SrN (#12) by SevenNet-0 (machine-learned potential) → volume 21.9 Å³ per atom
Ta3TiRu4Ni4Pt4 (Immm) by GGA-PBEsol → volume 13.7 Å³ per atom
padmaite (PdBiSe) by GGA-PBEsol → volume 22.1 Å³ per atom
SrNiRuGe2 (F222) by HSEsol → volume 17.8 Å³ per atom
TlCl (#225) by GGA-PBEsol → volume 31.7 Å³ per atom [measured: TlCl (Pm-3m): volume = 29.68 Å³/atom (diffraction)]
Y8RuCu2 (#12) by MACE-MPA-0 (machine-learned potential) → volume 25.9 Å³ per atom
Ta3MoGa2C2 (#156) by r2SCAN meta-GGA → volume 14.0 Å³ per atom
ordered Ga0.4Al0.6N (#44) by r2SCAN meta-GGA → volume 10.8 Å³ per atom
Rb2TlTb3S6 (#12) by MACE-MPA-0+D3(BJ) (machine-learned potential) → volume 26.5 Å³ per atom
V3Rh (#223) by MACE-MPA-0 (machine-learned potential) → volume 13.4 Å³ per atom [measured: volume = 13.54 Å³/atom (diffraction)]
CsMnVCl6 (P312) by r2SCAN meta-GGA → volume 31.0 Å³ per atom
ScPtCu (I4mm) by GGA-PBEsol → volume 15.6 Å³ per atom
Fe2Se3 (#167) by GGA-PBEsol → volume 15.6 Å³ per atom
ordered CsO4I0.5Br0.5 (#119) by GGA-PBEsol → volume 21.0 Å³ per atom
ordered LaZnSi0.25Ge0.75 (#44) by PET-OMAD-S (machine-learned potential) → volume 22.2 Å³ per atom
Pd2Pt (#2) by GGA-PBEsol → volume 14.7 Å³ per atom
Sc3RuCoGa4 (#174) by MACE-MPA-0 (machine-learned potential) → volume 16.5 Å³ per atom
CdZnO2 (Pna21) by r2SCAN meta-GGA → volume 13.8 Å³ per atom
ordered MoS0.5Te0.25Se1.25 (#6) by r2SCAN+rVV10 → volume 20.6 Å³ per atom
A15 V3Pt (Pm-3n) by r2SCAN meta-GGA → volume 13.7 Å³ per atom [measured: volume = 13.95 Å³/atom (diffraction)]
Ba2MgAl2As4 (#12) by r2SCAN+rVV10 → volume 25.4 Å³ per atom
ordered Cd0.1Hg0.1Zn0.8Se0.6Te0.4 (#5) by HSE06 hybrid DFT → volume 26.5 Å³ per atom
alpha-FeSi2 by r2SCAN+rVV10 → volume 12.2 Å³ per atom [measured: volume = 12.47 Å³/atom (diffraction)]
In4SiCS2 (#121) by r2SCAN meta-GGA → volume 23.8 Å³ per atom
V3Mo3Sb2 (R32) by GGA-PBEsol → volume 15.3 Å³ per atom
NaPoSeS (F222) by r2SCAN meta-GGA → volume 25.5 Å³ per atom
Pb2Cl5F (#107) by HSE06 hybrid DFT → volume 35.2 Å³ per atom
Sn3Si2 (R3m) by GGA-PBEsol → volume 28.4 Å³ per atom
TaCoP (#62) by r2SCAN meta-GGA → volume 12.5 Å³ per atom
Y2Ru4BCP2 (#12) by optPBE-vdW → volume 15.1 Å³ per atom
GdAgGe (#189) by r2SCAN meta-GGA → volume 21.1 Å³ per atom [measured: volume = 20.92 Å³/atom (diffraction)]
ordered FeIn1.5Ga0.5Se4 (#5) by PET-OMat-S (machine-learned potential) → volume 27.6 Å³ per atom